First-principles data

r2SCAN+rVV10 and r2SCAN gives BiSbTe3 (R3m, no. 160) an average electronic dielectric constant of 29.45.

r2SCAN meta-GGA predicts that GeTe2 (I-42d, no. 122) has an average electronic dielectric constant of 10.90, a mean static relative permittivity εs of 14.9, an average polar phonon energy of 10 meV and a mean phonon energy of 15 meV.

r2SCAN+rVV10 and r2SCAN predicts that W2MoTe6 (P3m1, no. 156) has an average electronic dielectric constant of 13.83.

r2SCAN+rVV10 and r2SCAN predicts that W2MoTe4Se2 (P3m1, no. 156) has an average electronic dielectric constant of 13.38.

r2SCAN meta-GGA predicts that PtSe (P42/mmc, no. 131) has an average electronic dielectric constant of 14.23.

r2SCAN meta-GGA predicts that BS2 (P21/c, no. 14) has an average electronic dielectric constant of 4.30, a mean static relative permittivity εs of 4.6, an average polar phonon energy of 94 meV and a mean phonon energy of 51 meV.

r2SCAN meta-GGA predicts that SbSiTe3 (R-3) has an average electronic dielectric constant of 15.60, a mean static relative permittivity εs of 32.5, an average polar phonon energy of 17 meV and a mean phonon energy of 17 meV.

r2SCAN meta-GGA gives Ca2PO3N (Pnma, no. 62) an average electronic dielectric constant of 3.39.

r2SCAN meta-GGA gives Ba5Nb2O10 (Cmc21, no. 36) an average electronic dielectric constant of 4.06.

r2SCAN meta-GGA predicts that Ba5Sb2O10 (Cmc21, no. 36) has an average electronic dielectric constant of 3.76.

r2SCAN meta-GGA gives BiTa2O6F (Imma, no. 74) an average electronic dielectric constant of 5.01.

r2SCAN+rVV10 and r2SCAN predicts that C12H8CdN2O4S (P-421m) has an average electronic dielectric constant of 2.88.

r2SCAN+rVV10 and r2SCAN predicts that BeSnSb2 (I-42d, no. 122) has an average electronic dielectric constant of 13.98.

r2SCAN meta-GGA gives YWB4 (Pbam) an average electronic dielectric constant of 29.15.

r2SCAN+rVV10 and r2SCAN gives BiGeTe3 (P-31m) an average electronic dielectric constant of 14.77.

r2SCAN meta-GGA predicts that Sn4GeS5 (I4) has an average electronic dielectric constant of 22.88.

r2SCAN meta-GGA predicts that Ge3(PO4)F3 (R3, no. 146) has an average electronic dielectric constant of 3.02.

r2SCAN meta-GGA gives AgBiCr2O8 (I-4, no. 82) an average electronic dielectric constant of 6.81.

r2SCAN meta-GGA gives SrSnTa2O7 (I-4m2) an average electronic dielectric constant of 5.05.

r2SCAN meta-GGA predicts that BaSr3Ti4O12 (P4/mmm, no. 123) has an average electronic dielectric constant of 5.74.

r2SCAN meta-GGA gives Bi2Cu2O2TeS (P4mm, no. 99) an average electronic dielectric constant of 13.20.

r2SCAN meta-GGA predicts that Ag2In2Te3S (C2) has an average electronic dielectric constant of 9.00, a mean static relative permittivity εs of 11.9, an average polar phonon energy of 22 meV and a mean phonon energy of 15 meV.

r2SCAN meta-GGA predicts that Rh2S3 (Pbcn) has an average electronic dielectric constant of 20.53.

r2SCAN meta-GGA gives CsGa3 (I-4m2) an average electronic dielectric constant of 28.14.

r2SCAN meta-GGA gives CaO2 (I4/mmm, no. 139) an average electronic dielectric constant of 3.20.

r2SCAN meta-GGA gives Y(CO3)F (P-62m, no. 189) an average electronic dielectric constant of 3.07.

r2SCAN+rVV10 and r2SCAN predicts that CuGaTeSe (I212121, no. 24) has an average electronic dielectric constant of 10.75.

r2SCAN meta-GGA predicts that TbPtSb (F-43m) has an average electronic dielectric constant of 17.86.

r2SCAN meta-GGA gives AgCuGa2Se4 (I-4, no. 82) an average electronic dielectric constant of 8.94.

r2SCAN meta-GGA predicts that orthorhombic BaSiO3 has an average electronic dielectric constant of 2.80, a mean static relative permittivity εs of 12.3, an average polar phonon energy of 39 meV and a mean phonon energy of 52 meV. Experiment gives it a static permittivity of 11.1 (polycrystal, 92.4% dense, Hakki-Coleman resonator).

r2SCAN meta-GGA gives Ba3SrTi4O12 (I4mm, no. 107) an average electronic dielectric constant of 5.47.

r2SCAN+rVV10 and r2SCAN gives In4As3P (P-43m, no. 215) an average electronic dielectric constant of 12.07.